Calculated properties

ordered MoS1.5Se0.5 (R3m) was studied in r²SCAN+D3(BJ), where its computed widest band gap in the vicinity of the Fermi level equals 0.220 eV and its computed E_LUMO − E_HOMO equals 0.220 eV. Measurements on MoS1.5Se0.5 (alloy, P63/mmc) find an optical gap of 1.79 eV (1 layer, photoluminescence).
Co2NiPd (Pmm2) was studied in RPA@PBEsol (remark: doubtful: it includes the strain energy of another functional's geometry), where its mixing energy relative to CoNi and CoPd in the P-6m2 structure equals 18.73 meV atom⁻¹.
The (100) surface of Sc3CAs (Cmcm) (3.5 Å film) was studied in r2SCAN, where its mean density of states in a window of roughly ±0.2 eV centred on E_F equals 1.043 states/eV per atom.
Within r2SCAN, the (10-10) surface of CaScSe2 (R-3m) (5.7 Å film) is found to have a mean density of states in a window of roughly ±0.2 eV centred on E_F of 0.832 states/eV per atom.
Within r2SCAN, the (100) facet of TaPt2Ni (Pmmn) (d_slab = 6.6 Å) is found to have an average distance from each atom to its closest neighbor of 2.627 Å, a distance between the top and bottom atomic planes of the slab of 4.404 Å and a shortest interatomic distance d_min of 2.593 Å.
A neutral Ga vacancy (site 3 of 4) in Ga2Al2N3As (P1) (32-atom cell, from the pure elements) was studied in HSE06 (remark: doubtful: it includes the strain energy of another functional's geometry), where its E_form equals 0.43 eV.
Within rVV10, a nanosheet of TaSnPtS6 (Cm) (N = 2 layers) is found to have a workfunction of 5.55 eV.
Within GW (G0W0 from r²SCAN), the (111) facet of ordered Mg2Si0.25Sn0.75 (Pm-3m) (d_slab = 3.8 Å) is found to have a computed band gap E_g of 1.22 eV.